First-principles data

With PBE, we obtain for Cd4CuAuLi2 (space group R3m, no. 160) an E$_{f}$ of -0.20 eV/atom.
In the lab, CaS (Fm-3m) shows a smallest direct gap of 5.34 eV (NaCl type, single crystal, 2 K, direct gap at X point). Calculations on rocksalt calcium monosulfide (space group Fm-3m, no. 225) with GW (G0W0@PBE) yield a calculated minimum vertical band gap of 5.119 eV.
Calculations on Ti2PdSi3 (space group C222) with PET-OMat-S (machine-learned potential) (remark: without LO-TO splitting) yield a highest optical phonon frequency at Γ of 391 cm⁻¹.
With LDA, we obtain for a two-dimensional (2D) nanosheet of GeSe (germanium(II) selenide) (+2.25% uniaxial strain along the shortest lattice vector, other dimensions fixed) an ionization energy of 4.64 eV.
With PET-OMAD-S (machine-learned potential), we obtain for GeSi2N4 (space group Cc) an E$_{f}$ of -0.82 eV/atom.
With PET-MAD-S 1.6 (machine-learned potential), we obtain for CuAlPt$_{2}$F$_{12}$ (space group P-1, no. 2) an E$_{f}$ of -2.09 eV/atom.
Calculations on a two-dimensional (2D) nanosheet of Bi$_{5}$SbTe$_{9}$ with LDA yield an electron band mass of 0.09 m_e.
With r2SCAN+rVV10, we obtain for Hf3ZrO8 (space group I-42m) a cell volume per atom of 11.0 A^3/atom.
With PBEsol, we obtain for YSc6N7 (space group C2/m) a minimum first-shell coordination distance d$_{min}$ of Y of 2.328 angstrom and a distance from Y to its farthest first-shell neighbor of 2.334 angstrom.
With PBE, we obtain for ZrMo$_{3}$Fe$_{3}$Si$_{6}$ (space group Cmm2, no. 35) (under 5 GPa) (remark: not the ground state) a DOS within ~0.4 eV of E$_{F}$ of 0.647 states/eV per atom, an electron spin polarization in an energy window around E$_{F}$ of -11.81 % and a largest atomic spin magnetic moment of 1.927 Bohr magnetons.
With PBE, we obtain for TiPt$_{2}$NiSi$_{4}$ (space group Pm, no. 6) (uniaxial strain ∥ [010]: +2%) a distance from Pt to its farthest first-shell neighbor of 2.987 angstrom and an average strain perpendicular to the loading direction of -0.695 %.
With PBEsol, we obtain for AgZn (space group Fd-3m, no. 227) a volumetric mass density of 9.351 g/cc, an average nearest-neighbour interatomic distance of 2.714 angstrom, a unit cell dimension a of 6.267 angstrom and a mean distance between the zinc site and the 8 closest atoms of 2.714 angstrom.
In experiments on SiO2 (hexagonal quartz-like), the density is 2.65 g/cm³. Calculations on SiO2 (space group Pna21) with PBE yield a unit cell dimension a of 5.133 angstrom, a b-axis lattice constant of 7.110 angstrom, a cell length c of 5.083 angstrom, a volumetric mass density of 2.152 g/cc, an average nearest-neighbour interatomic distance of 1.626 angstrom and a minimum first-shell coordination distance d$_{min}$ of Si of 1.626 angstrom.
Calculations on LiPt$_{7}$ (space group Fm-3m, no. 225) with PBE yield an E$_{f}$ of -0.26 eV/atom.
Calculations on TiFeO3 (space group R3c) with LDA yield a magnetization M of 0.80 Bohr magnetons per atom.
With PBEsol, we obtain for Bi$_{2}$RuFeO$_{6}$ (space group R3, no. 146) (uniaxial strain ∥ [0001]: +1.6%) a DOS within ~0.2 eV of E$_{F}$ of 0.651 states/eV per atom, an electron spin polarization in an energy window around E$_{F}$ of -2.80 % and a largest atomic spin magnetic moment of 3.627 Bohr magnetons.
Calculations on ordered CdSe$_{0.5}$Te$_{0.5}$ (space group P3m1, no. 156) (ε$_{biax}$ = +3% in the (0001) plane) with PBE+D3+SOC (remark: doubtful: the gap is so narrow that the bands may be crossed or inverted) yield a calculated energy gap of 0.11 eV.
With AM05, we obtain for fcc elemental tantalum (remark: doubtful: the cell is unstable against strain in DFT) an elastic modulus C$_{11}$ of 108.4 GPa, an elastic modulus C$_{12}$ of 248.3 GPa and an elastic modulus C$_{44}$ of 58.22 GPa.
With LAK, we obtain for Mg$_{2}$Bi$_{2}$O$_{7}$ (space group C2/m, no. 12) a cell volume per atom of 15.0 A^3/atom.
Calculations on RuCuAl (space group F-43m, no. 216) (ε$_{biax}$ = -1.5% in the (111) plane) with vdW-DF2 yield a frequency of the lowest Γ-point optical mode (negative values denote imaginary frequencies) of 178.2 cm⁻¹.
Calculations on Cs$_{2}$SiF$_{6}$ (cesium silicofluoride) (space group Fm-3m, no. 225) (using the Tl$_{2}$SiF$_{6}$ cell parameters) with r2SCAN yield an electron band mass of 0.50 m_e.
Calculations on CdP$_{2}$ (cadmium diphosphide) (space group I4$_{1}$22, no. 98) (+1.5% [110]/[001] shear strain) with SevenNet-0 (machine-learned potential) yield a strain-induced change in total energy of 0.261 meV per atom and a shear stress of 0.236 GPa.
Measurements on TiTe (P63/mmc) find a volume of 20.34 Å³/atom (diffraction). With PBE, we obtain for TiTe (titanium(II) telluride) (space group Fm-3m, no. 225) (remark: not the ground state) a cell volume per atom of 23.1 A^3/atom.
Calculations on CaB$_{2}$VO$_{6}$ (space group P-1, no. 2) with PBE+U yield a cell volume per atom of 10.7 A^3/atom.
With LDA, we obtain for AgBiO$_{2}$ (space group C2/m, no. 12) (uniaxial strain ∥ [001]: +1.2%) a strain-induced change in total energy of 0.583 meV per atom and an axial stress under uniaxial loading (tensile positive) of 0.908 GPa.
Measurements on RuAl (Pm-3m) find a shear modulus of 106 GPa (polycrystal, experimental column of Table 8) and a Young's modulus of 271 GPa (polycrystal, experimental column of Table 8). With PBEsol, we obtain for CsCl-type ruthenium monoaluminide a DOS within ~0.2 eV of E$_{F}$ of 0.790 states/eV per atom, an average electron speed at the Fermi level of 5.596 10⁵ m/s, a Hill shear modulus of 115.7 GPa, an E$_{VRH}$ of 295.5 GPa, an elastic modulus C$_{11}$ of 340.6 GPa and an elastic modulus C$_{12}$ of 160.6 GPa.
Calculations on CoPdSi2 (space group Pmn21) with PBE yield an E$_{f}$ of -0.49 eV/atom.
Calculations on MgCd3O4 (space group P3m1) with MACE-MPA-0 (machine-learned potential) yield a cell volume per atom of 15.8 A^3/atom.
Calculations on a sheet of InAl2GaSe6 (+3.6% biaxial strain in its plane) with GLLB-SC yield a hole effective mass m$_{h}$* harmonically averaged over directions of 0.648 m_e.
Calculations on MgCdSnGeO$_{6}$ (space group R3, no. 146) (ε$_{biax}$ = -3% in the (0001) plane) with GLLB-SC yield an electron band mass of 0.30 m_e.
With RPBE, we obtain for cubic perovskite cesium trichlorogermanate an elastic modulus C$_{44}$ of 10.97 GPa, a Poisson's ratio ν$_{H}$ in the Hill approximation of 0.262, a longitudinal wave velocity of the polycrystalline aggregate of 3.478 km s⁻¹, a v$_{t}$ (polycrystal) of 1.974 km s⁻¹ and an elastic Debye temperature θ$_{D}$ of 204.8 K.
Calculations on TaPbS$_{3}$Te (space group P3m1, no. 156) (under 0.5 GPa) with LDA yield a DOS within ~0.2 eV of E$_{F}$ of 0.547 states/eV per atom.